Calculated properties

compound & symmetry & system & theory & result & experimental value \\
\hline
V-Zn-Cu compound VZn$_3$Cu$_2$ & P4/mmm, No. 123 & - & HISS+SOC & atomic volume 13.1 Å3/atom & - \\
Mn-Co-Al compound MnCo$_2$Al & Fm-3m, No. 225 & - & HSE & net magnetic moment μ 1.82 μB/atom & saturation moment per atom 0.99 μB (polycrystal, 5 K, SQUID magnetometry) \\
Mo-V-Rh compound Mo$_2$VRh & P4/mmm, No. 123 & in the unit cell of Ta$_2$VRh & optB88-vdW & DOS near E$_F$ (about ±0.2 eV) 1.161 states/eV per atom; mean Fermi speed 2.894 10⁵ m/s & - \\
FrPdO$_2$ (francium palladium oxide) & Cmcm, No. 63 & - & PET-MAD-S 1.6 (machine-learned potential) & atomic volume 24.8 Å3/atom & - \\